DFT results

hexagonal Cl2 Cu1 Li1 (space group P6_3/mmc, #194) by r2SCAN → density 2.82 g/cc, cohesive energy Ec 3.29 eV/atom
hexagonal Bi1 Ca1 Cs1 (space group P6_3/mmc, #194) by r2SCAN+rVV10 → volume per atom 46.5 A^3/atom
cubic Al1 Li1 Rh2 (space group Fm-3m, #225) by PBEsol → E_form -0.62 eV/atom
β-LiAl (space group Fd-3m) by r2SCAN → magnetization M 0.00 μB/atom
matlockite-type CaIF by HSE06+D3 → magnetization M 0.00 μB/atom
monoclinic H1 P1 Zn1 (space group Cc, #9) by r2SCAN → E_form -0.14 eV/atom
tetragonal O6 Rh1 Sr2 Ta1 (space group I4/m, #87) by r2SCAN → magnetization M 0.00 μB/atom
monoclinic Mn2 O4 V1 (space group C2/c, #15) by r2SCAN (remark: the magnetic order is undecided) → magnetization M 0.00 μB/atom
NaCa2Fe2O5 (space group C2) by PBE+U → density 4.04 g/cc
orthorhombic Ca1 I4 Li2 (space group Pmn2_1, #31) by r2SCAN+rVV10 → magnetization M 0.00 μB/atom
trigonal F9 K1 Zr2 (space group P-3m1, #164) by PBE → magnetization M 0.00 μB/atom
trigonal Bi2 K3 O12 P3 (space group P-3, #147), element: Bi by r2SCAN, harmonic → lowest Γ-point optical phonon frequency (r2SCAN, negative if imaginary) 18 cm⁻¹, highest zone-centre mode frequency from r²SCAN, neglecting LO–TO splitting 1161 cm⁻¹, lowest cell-doubling phonon frequency (r2SCAN, negative if imaginary) -23 cm⁻¹, r2SCAN most negative phonon frequency (0 if no imaginary modes) -23 cm⁻¹, ω_max (r2SCAN) 1171 cm⁻¹
monoclinic Co1 F1 O1 (space group Cm, #8) by r2SCAN+U+rVV10 → volume per atom 11.3 A^3/atom
orthorhombic Co1 Mn1 O6 Te2 (space group Pmc2_1, #26) by r2SCAN+U → E_form -1.37 eV/atom
pyrite-type NiSe2 (space group Pa-3) by r2SCAN → magnetization M 0.00 μB/atom
tetragonal Mn2 Na1 Sb1 Te1 (space group I4mm, #107) by r2SCAN → magnetization M 0.00 μB/atom
monoclinic Al1 B1 C1 (space group P2_1/m, #11) by PBE → theoretical band gap Eg 0.00 eV
Mn3O(CN2)2 (space group R3m) by r2SCAN → maximum magnetic moment on an individual atom 4.09 μB, magnetic polarization J 0.00 T, ferromagnetic stabilization energy relative to the lowest competing magnetic order -154 meV per magnetic atom
orthorhombic Be3 Cu1 S4 (space group Pmm2, #25) by r2SCAN+rVV10 → theoretical band gap Eg 0.00 eV
hexagonal Cl3 Co1 Tl1 (space group P6_3/mmc, #194) by r2SCAN+rVV10 → E_form -1.14 eV/atom
BeFeCl5 (space group C2/c) by r2SCAN+U → magnetization M 0.00 μB/atom
Ti2TcPt (space group Fm-3m) by r2SCAN → shear modulus μ 86 GPa, Young's modulus of elasticity 227 GPa
orthorhombic Ni1 Pt1 V1 (space group Imm2, #44) by r2SCAN → theoretical band gap Eg 0.00 eV
cubic Mo1 Nb1 Ti2 (space group Fm-3m, #225) by PBE → E_form 0.04 eV/atom
tetragonal Cu1 O2 Rb2 (space group I4/mmm, #139) by r2SCAN → density 3.92 g/cc, energy relative to the most stable decomposition products 44 meV per atom, cohesive energy Ec 3.33 eV/atom
rhombohedral Ir1 Lu3 O6 (space group R-3, #148) by r2SCAN → magnetization M 0.00 μB/atom
tetragonal Br1 F1 V1 (space group I4_1md, #109) by r2SCAN+U → density 4.02 g/cc, energy relative to the most stable decomposition products 161 meV per atom
orthorhombic Ac1 La1 Ni1 O4 (space group Cmc2_1, #36) by r2SCAN → volume per atom 14.1 A^3/atom
monoclinic As5 I1 Te7 (space group Cm, #8) by r2SCAN+D3 → magnetization M 0.00 μB/atom
monoclinic F1 O3 P1 Sn1 (space group Cc, #9) by r2SCAN+rVV10 → density 4.20 g/cc, energy relative to the most stable decomposition products -25 meV per atom, cohesive energy Ec 5.02 eV/atom
orthorhombic Br6 Ra1 Th1 (space group Cmme, #67) by HSE06 → theoretical direct gap Eg^dir 4.28 eV
monoclinic Cu1 P2 (space group P2_1/c, #14) by HSE06 → theoretical band gap Eg 1.10 eV [observed: band gap 1.55 eV (optical absorption edge at room temperature)]